Computed values

Compound	Symmetry	System	Functional	Remark	Result	observed
Ni2La2O5	P4_2/m	-	r2SCAN+rVV10	-	volume per atom 13.0 Å³/atom	-
In5RhSc	P4/mmm	neutral rhodium monovacancy, 28-atom cell	optB88-vdW	-	density of electronic states g(E) within roughly 0.4 eV on either side of the Fermi level 0.417 states/eV per atom	-
V2NiSe6	C2/m	hafnium-for-vanadium substitution, 1 in 6	HSE06+D3(BJ)	-	density of electronic states g(E) within roughly 0.4 eV on either side of the Fermi level 0.151 states/eV per atom	-
Sn2In3NiY3	P-62m	-	SevenNet-0 (machine-learned potential)	-	single-crystal elastic constant C44 15.79 GPa; Hill-averaged Poisson ratio 0.417; polycrystalline longitudinal sound velocity 3.183 km/s; speed of sound (shear waves, polycrystal) 1.198 km/s; elastic Debye temperature θD 139.7 K	-
Hf2PtSi2	P4/mbm	(100) surface, 6.3 Å film	r2SCAN meta-GGA	-	average nearest-neighbor distance 2.545 Å; film thickness t from the outermost nuclear positions 5.242 Å; min. internuclear distance 2.401 Å	-
NiCoPt2Fe10Mn2	Imm2	-	DFT (PBEsol)	-	calculated electronic band gap 0.00 eV	-
Zr6IrSn2	P-62m	Bi substituting for Sn, 1 in 6	HSE06 hybrid DFT	-	substitution energy E_sub 0.23 eV	-
K2SiP2	Ibam	-	r2SCAN meta-GGA	-	unit-cell edge length a 6.868 Å; unit-cell parameter b 12.98 Å; c lattice constant 6.092 Å; calculated density 2.058 g cm⁻³; average nearest-neighbor distance 2.696 Å; mean P–neighbor distance (2 nearest neighbors) 2.268 Å	a = 6.867 Å (quoted from Eisenmann and Somer, on the paper's own axes)
PbGe2F6	C2/m	neutral fluorine monovacancy (site 1 of 2), 36-atom cell, from the pure elements	DFT-LDA	doubtful: it includes the strain energy of another functional's geometry	defect formation enthalpy ΔHf 5.01 eV	-
MnMgF4	P2_1/c	bromine-for-fluorine substitution (next to 1 Mg and 2 Mn), 1 in 24	HSE06 hybrid DFT	-	calculated largest Eg near the Fermi energy 5.244 eV; calculated E_LUMO − E_HOMO 5.244 eV; net μ_spin per cell 0.000 μB; maximum spin magnetic moment on a single atom 4.489 μB	-
AgPdZr	P6_3/mmc	-	EAM (force field)	-	lowest zone-centre optic mode frequency (negative when imaginary) -62.70 1/cm	-
AlNb2C MAX phase	-	palladium-for-niobium substitution, 1 in 16	r2SCAN meta-GGA	-	unit-cell edge length a 3.109 Å; c lattice constant 13.88 Å; ⟨d⟩ from the doped site to its 3 NNs 2.411 Å; relative change in mean atomic volume -0.233 %	-